Computed values

According to r2SCAN+rVV10, Au2CuGa (space group Fm-3m) (on the lattice of Au2CuSn) has a mean density of states in a window of roughly ±0.2 eV centred on EF of 0.326 states/eV per atom and an avg. Fermi velocity vF of 10.80 10⁵ m/s. At the r2SCAN meta-GGA level, Ba2SrCaSe3S (space group P1) shows a V/N of 31.6 A^3/atom. According to r2SCAN+D3(BJ), C12H8N2Te4 (space group P-1) has a cell length a of 3.458 Å, a lattice constant b of 9.225 Å, a c lattice constant of 10.73 Å, a density of 3.421 g/cm^3, an avg. NN distance rNN of 1.345 Å and a distance from tellurium to the closest atom in its first coordination shell of 1.709 Å. At the PET-OMat-S+D3(BJ) (machine-learned potential) level, SbAlI6 (space group C2/m) shows a V/N of 41.4 A^3/atom. When it is measured, the volume is 43.04 Å³/atom (diffraction). According to DFT (PBEsol), Zr6TiV3Ag2 (space group I4mm) (remark: doubtful) has a net magnetic moment μ of 0.03 μB per atom. According to GLLB-SC, Zn2PN3 (space group Cmce) has an electron effective mass m* of 0.32 m0. According to DFT-LDA, Se2S (space group P21) (at 8 GPa) has a V/N of 19.7 A^3/atom. At the PET-OMAD-S (machine-learned potential) level, Cu2ZnCdGa2S6 (space group P1) (-2.4% biaxial strain in the (001) plane) shows an energy difference ΔE with respect to the unstrained lattice of 10.51 meV per atom and an average in-plane stress (σxx + σyy)/2 (tensile > 0) of -3.697 GPa. According to BEEF-vdW, Zr2TiCo2Si3 (space group Cmc21) (+1% biaxial strain in the (001) plane) has a mean density of states in a window of roughly ±0.4 eV centred on EF of 0.807 states/eV per atom. At the rev-vdW-DF2 level, RuO4 (space group C2/c) (+2% biaxial strain in the (001) plane) shows an energy difference ΔE with respect to the unstrained lattice of 0.200 meV per atom and an average in-plane stress (σxx + σyy)/2 (tensile > 0) of 0.441 GPa. According to EAM (force field), CoPt3Ti3Al (space group C222) has a minimum optical phonon frequency ω_min at the Γ point (imaginary modes negative) of 58.45 cm⁻¹. According to r2SCAN+D3(BJ)-ATM, C18H8N4O2 (space group C2/m) (-2% uniaxial strain along [100]) has an energy difference ΔE with respect to the unstrained lattice of 0.122 meV per atom and a uniaxial normal stress (compression negative) of -0.199 GPa. According to r2SCAN meta-GGA, Nb3Au (space group Pm-3n) (-2.4% biaxial strain in the (001) plane) has a mean density of states in a window of roughly ±0.2 eV centred on EF of 1.334 states/eV per atom, an energy difference ΔE with respect to the unstrained lattice of 26.98 meV per atom and an average in-plane stress (σxx + σyy)/2 (tensile > 0) of -10.50 GPa. According to AM05, Ba4Mg3Cu (space group P4/mmm) has a V/N of 36.9 A^3/atom. According to RPA@PBEsol, L10 MnAl (remark: doubtful: it includes the strain energy of another functional's geometry) has an E_form of -0.26 eV atom⁻¹. When MnAl (phase not stated) is measured, the formation enthalpy is -43.4 kJ/mol, or -0.225 eV/atom. According to DFT (PBEsol), HfNb6P4 (space group P-6m2) (remark: doubtful: the cell is unstable against strain in DFT) has a second-order elastic constant C11 of 218.8 GPa, a second-order elastic constant C12 of 265.6 GPa, a second-order elastic constant C13 of 148.9 GPa, a second-order elastic constant C33 of 270.8 GPa and a second-order elastic constant C44 of 87.73 GPa. At the r2SCANh level, Cs2PdO2 (space group Immm) shows a theoretical energy gap of 1.98 eV. At the DFT-LDA level, BeMnSe2 (space group I-42d) shows a net magnetic moment μ of 0.00 μB per atom. According to r2SCAN meta-GGA, RaO (space group P63/mmc) has a cell length a of 3.923 Å, a c lattice constant of 6.813 Å, a density of 8.854 g/cm^3 and an avg. NN distance rNN of 2.834 Å. At the mBEEF level, KAsO3 (space group Immm) (remark: doubtful) shows a reciprocal of the direction-averaged inverse hole effective mass of 2.917 m0. According to WC, Pt2PdNi3 (space group P3m1) has a theoretical energy gap of 0.00 eV. At the TM level, Zr2Fe2In (space group P4/mbm) (remark: doubtful: it includes the strain energy of another functional's geometry) shows an E_form of -0.21 eV atom⁻¹. According to HSE06 hybrid DFT, AlN (space group F-43m) (at 12 GPa) has a theoretical energy gap of 4.63 eV. Experiment gives AlN (zincblende, F-43m) at ambient pressure a band gap of 5.34 eV. According to optB88-vdW, WZnSi2 (space group I-4m2) has a V/N of 14.4 A^3/atom.